Simulation summary

Within DFT (PBEsol), PdRu3GeSi3 (space group Pm) is found to have an average distance from the Ru site to its 10 nearest neighbors of 2.656 Å.

ZnGaS2Cl (space group P2/m) was studied in DFT (PBE), where its a-axis length equals 4.129 Å, its b equals 3.523 Å, its c-axis lattice parameter equals 7.423 Å, its density ρ equals 3.670 g/cm3, its mean distance to the closest neighbouring atom equals 2.409 Å and its β (conventional cell) equals 100.5 degrees.

Within PBE+U, K2MnP2O7 (space group P-421m) is found to have a volume of 16.0 Å3/atom.

Within DFT (PBEsol), MoSeTe (space group R3m) is found to have an effective mass of electrons of 0.48 m_e.

Within DFT (PBE), CaZr4O8 (space group R-3m) is found to have a density of states within about 0.4 eV of the Fermi energy of 0.321 states/eV per atom.

Ba2PbSnO6 (space group P4/mmm) was studied in r2SCAN meta-GGA (remark: doubtful), where its density of states within about 0.2 eV of the Fermi energy equals 0.025 states/eV per atom.

Within PET-OMat-S (machine-learned potential), ThNi4Al8 (space group I4/mmm) is found to have a modulus of rigidity (Hill average) of 79.16 GPa, a Young's modulus (Voigt–Reuss–Hill average) of 194.9 GPa, an elastic constant C11 of 260.6 GPa, an elastic constant C12 of 59.93 GPa, an elastic constant C13 of 52.62 GPa and an elastic constant C33 of 237.4 GPa.

zinc-blende InSb (space group F-43m) was studied in DFT (PBE) (remark: without LO-TO splitting), where its ω_max(Γ) equals 165 cm^-1. When it is measured, the highest zone-centre phonon is 179.6 cm⁻¹ (zincblende, 300 K, polarized micro-Raman).

PZT 50/50 (space group I4mm) ((001) plane strained biaxially by -0.8%) was studied in r2SCAN meta-GGA, where its computed minimum direct energy gap equals 3.136 eV.

Within RPBE, a sheet of Bi2BrICl4 (remark: doubtful) is found to have an electron affinity of 4.27 eV.

Within r2SCAN+SOC, Hg2ZnTe3 (space group C2) (under uniaxial strain of +0.5% in the [100] direction) is found to have a volume of 30.8 Å3/atom.

Within DFT (PBEsol), BaPbZr2O6 (space group Pmm2) is found to have an ε(0) of 75.2.

ZrAs (space group Fm-3m) was studied in DFT (PBE), where its incompressibility equals 119 GPa.

hcp Al (space group P63/mmc) was studied in DFT (PBE) (remark: without LO-TO splitting), where its ω_max(Γ) equals 309 cm^-1.

Ti4CN3 (space group Pmmm) (pressure: 6 GPa) was studied in r2SCAN meta-GGA, where its volume equals 9.4 Å3/atom.

La3BiAl2O9 (space group P4/mmm) was studied in DFT (PBEsol), where its volume equals 12.8 Å3/atom.

ordered Sc0.8In0.2N (space group R-3m) (+1.5% biaxial strain in (0001), no Poisson relaxation) was studied in DFT (PBEsol) (remark: doubtful), where its strain energy per atom equals 7.860 meV per atom.

Within revPBE, LiPt2 (space group Fd-3m) (remark: doubtful) is found to have a density of states within about 0.2 eV of the Fermi energy of 0.395 states/eV per atom.

Within DFT (PBE), Ba3HfTi2O9 (space group Amm2) (under uniaxial strain of -1% in the [001] direction) is found to have a strain energy per atom of 0.879 meV per atom and a σ (uniaxial, tension positive) of -1.880 GPa.

Pb3HfNb2O9 (space group Cmmm) (+2% biaxial strain in the (100) plane) was studied in DFT-LDA, where its volume equals 13.3 Å3/atom.

cubic lanthanum cobalt oxide (space group Pm-3m) (pressure: 5 GPa) was studied in DFT (PBEsol), where its volume equals 10.7 Å3/atom. Experimentally, LaCoO3 (Pm-3m) at ambient pressure has a volume of 11.15 Å³/atom (diffraction).

Within DFT (PBEsol), SnSi2O6 (space group C2) (+1.8% [001]/[010] shear strain) is found to have a computed band-gap energy of 3.31 eV.

Within revPBE+D3, GaAlNP (space group Pmc21) is found to have a computed minimum direct energy gap of 0.402 eV.

Within DFT (PBEsol), AgCuCoSn (space group R3m) is found to have a ΔHf of 0.16 eV/atom.